Simulation summary

Q: What does rigid-ion Morse (force field) give for O6Si2Ti in C2 ((100) biaxial strain, ε = +2%)?
A: The volume is 15 Å³ per atom.

Task: estimate the WC result for AgCl in Pm-3m.
Answer: volume 19 Å³ per atom
Experiment gives AgCl (Fm-3m) a volume of 21.33 Å³/atom (diffraction).

Q: What does SevenNet-l3i5 (machine-learned potential) give for Ba2O6SnTi in P4/mmm (at a pressure of 3 GPa)?
A: The volume is 14 Å³ per atom.

Q: What does PET-MAD-S 1.6 (machine-learned potential) give for O2Ti in Fd-3m?
A: The volume is 24 Å³ per atom.
In the lab, O2Ti (P42/mnm) shows a volume of 10.39 Å³/atom (diffraction).